Mo2Se3Te (Cm), sheet, 2 layers
functional: HSE06@PBE
calculated min. direct gap: 1.540 eV
lab value: Mo2Se3Te (alloy, P63/mmc): optical gap = 1.42 eV (1 layer, photoluminescence peak)